DFT-PBEsol predicts that wurtzite BP (remark: without LO-TO splitting) has a maximum zone-center phonon frequency (no LO-TO splitting) of 808 cm^-1. In the lab, BP (zinc blende, F-43m) shows a highest zone-centre phonon of 794 cm⁻¹ (300 K, Raman scattering).